crystal & symmetry & system & observed & functional & remark & result \\
\hline
germanium selenide & - & aluminum on the germanium site (Al_{Ge}) in a sheet, 25% Al & - & hybrid DFT (HSE06) & doubtful: the step to a band edge, which was taken from another method's bands, may not hold here & work function 3.76 eV \\
orthorhombic tridymite (SiO2) & C2221 & (110) surface, 4.4 Å film & SiO2 (amorphous, fused silica): mean surface energy = 0.3 J/m² (approximate, solid-vapour) & SevenNet-0+D3(BJ) (machine-learned potential) & - & surface energy 0.66 J/m² \\
AlB2-type TiB2 & P6/mmm & (11-20) surface, 6.0 Å film & TiB2 (P6/mmm): work function = 4.08 eV (extrapolated to 0 K from linear high-temperature dependence) & DFT-PBEsol & - & work function 4.69 eV \\
ordered LaAl1.5In0.5 & Pmm2, No. 25 & zinc on the aluminum site (Zn_{Al}) (next to 2 Al and 1 In), 8.33% Zn & - & DFT-PBEsol & - & lattice constant a 3.807 Å; lattice constant b 4.693 Å; lattice constant c 8.149 Å; mean distance from the doped site to its 3 nearest neighbours 2.687 Å; change in volume per atom -0.347 % \\
NiAs-type chromium antimonide & - & (11-20) slab, 8.0 Å film & - & DFT-PBEsol & - & work function 4.65 eV \\
rock-salt ScN & Fm-3m & - & bulk modulus = 221 GPa (powder, synchrotron XRD in a diamond anvil cell to 53.9 GPa) & MS2 & - & bulk modulus 219 GPa \\
CuPt-ordered GaAs0.5Sb0.5 & - & - & - & PET-OMAD-S (machine-learned potential) & - & volume 25.6 Å³ per atom \\
ordered SnPtS2Te0.5Se1.5 & - & sheet & - & HSEsol & doubtful & electron affinity 4.68 eV \\
ThCd2 & - & (11-20) film, about 8 Å thick & - & DFT-PBEsol & - & lattice constant a 3.376 Å; lattice constant b 8.674 Å; mean distance to the nearest neighbour 3.052 Å; height between the outermost atoms 5.293 Å \\
guanajuatite (bismuth(III) selenide) & - & (001) slab, 11.4 Å film & bulk Bi2Se3 (trigonal layered, R-3m): band gap = 0.2 eV (optical measurement) & DFT-PBE & - & calculated band gap 1.29 eV \\
PtNiGeSi & Pmm2, No. 25 & (110) slab, 4.7 Å film & - & DFT-PBE & - & work function 4.81 eV \\
ordered Hf0.5Ti0.5O2 & P2/c, No. 13 & (001) slab, 7.6 Å film & - & DFT-PBE & - & ionization potential 6.01 eV \\
lithium zinc antimonide & Cmc2_1, No. 36 & - & - & SCAN & - & calculated widest gap near the Fermi level 0.388 eV; calculated gap between filled and empty levels 0.388 eV \\
GaAlO3 & R3c, No. 161 & (11-20) slab, 4.9 Å film & GaAlO3 (alloy, R-3c): band gap = 6.45 eV (film, XPS energy-loss onset) & PBEsol+D3 & - & calculated band gap 1.88 eV \\
ordered Sc0.5In0.5N & P4/mmm, No. 123 & - & - & DFT-PBE & - & shear modulus (Hill average) 111.8 GPa; Young's modulus (Hill average) 276.9 GPa; energy of mixing from InN and ScN in the Fm-3m structure 80.35 meV/atom; Poisson's ratio (Hill average) 0.238; longitudinal speed of sound in a polycrystal 7.222 km/s; transverse speed of sound in a polycrystal 4.235 km/s \\
Hf2ZrSnO8 & Pmmm, No. 47 & - & - & r2SCAN+rVV10 & doubtful: it includes the strain energy of another functional's geometry & energy of mixing from HfSnO4 and HfZrO4 in the Pmmm structure 2.657 meV/atom \\